1. monoclinic ordered MoSe1.75Te0.25 (Cm), +1% [001] uniaxial strain: rev-vdW-DF2 average volume per atom 21 Å3/atom
2. TlCl (Pm-3m): DFT-PBE average volume per atom 30 Å3/atom; vs experiment: volume 29.68 Å³/atom (diffraction)
3. monoclinic Sn2HfRuO6 (C2/m): vdW-DF2 average volume per atom 14 Å3/atom
4. tetragonal La2CuAl (P4/mmm), -1.5% [001] uniaxial strain: vdW-DF-cx average volume per atom 25 Å3/atom
5. Heusler VFe2Al: DFT-r2SCAN average volume per atom 11 Å3/atom
6. hexagonal MgCuO2 (P-6m2), (0001) in-plane biaxial strain of -1%: DFT-PBEsol average volume per atom 11 Å3/atom
7. orthorhombic Ta3WS8 (Imm2), (010) in-plane biaxial strain of -1.2%: PBE+D3(BJ) average volume per atom 18 Å3/atom
8. trigonal MoVS4 (P-3m1), +1% [1-100] uniaxial strain: PBE+D3(BJ) average volume per atom 17 Å3/atom
9. orthorhombic W2MoO9 (Cmmm), (001) in-plane biaxial strain of -2.25%: PET-MAD-S 1.6 (machine-learned potential) average volume per atom 14 Å3/atom
10. cubic BaCaHf2O6 (Fm-3m): SevenNet-0 (machine-learned potential) average volume per atom 14 Å3/atom
11. rhombohedral Al5BN6 (R3): MACE-MPA-0 (machine-learned potential) average volume per atom 10 Å3/atom
12. cubic ordered Mg0.75Cd0.25O (Pm-3m): DFT-PBEsol average volume per atom 11 Å3/atom
13. orthorhombic CdSnCuO3 (Pmm2): DFT-r2SCAN average volume per atom 18 Å3/atom
14. hexagonal La4P2O3 (P-6m2): SevenNet-0+D3(BJ) (machine-learned potential) average volume per atom 22 Å3/atom
15. orthorhombic Fe3Co2Ni (Cmmm), (010) in-plane biaxial strain of -0.75%: EAM (force field) (remark: doubtful: it relaxed to a cell whose proportions differ from the given one's by over 8%) average volume per atom 11 Å3/atom
16. monoclinic Ni2Cu5 (C2/m), (001) in-plane biaxial strain of -3%: DFT-PBE average volume per atom 11 Å3/atom
17. Cu3PO4F3 (R3): vdW-DF-cx average volume per atom 14 Å3/atom
18. trigonal Ga3As2Sb (P3m1): DFT (LDA) average volume per atom 24 Å3/atom
19. chalcopyrite AgInSe2, (001) in-plane biaxial strain of -1%: PET-OMat-S (machine-learned potential) average volume per atom 29 Å3/atom; vs experiment: unstrained AgInSe2 (I-42d): volume 27.27 Å³/atom (diffraction)
20. Fe4STe3 (Pmm2), +2% biaxial strain in the (100) plane: BLYP (remark: doubtful: it relaxed to a cell whose proportions differ from the given one's by over 8%) average volume per atom 26 Å3/atom
21. CuZr (Pm-3m), +1.6% uniaxial strain along [110]: DFT-PBE average volume per atom 18 Å3/atom
22. monoclinic PdNi3Si4 (Pm): GFN1-xTB (tight binding) (remark: doubtful: it relaxed to a cell whose proportions differ from the given one's by over 8%) average volume per atom 14 Å3/atom
23. cubic YPt2 (Fd-3m): rev-vdW-DF2 average volume per atom 19 Å3/atom; vs experiment: volume 18.22 Å³/atom (diffraction)
24. Cd4HgS5 (P3m1), P3m1 order with 20% unlike pairs: Stillinger-Weber (force field) average volume per atom 25 Å3/atom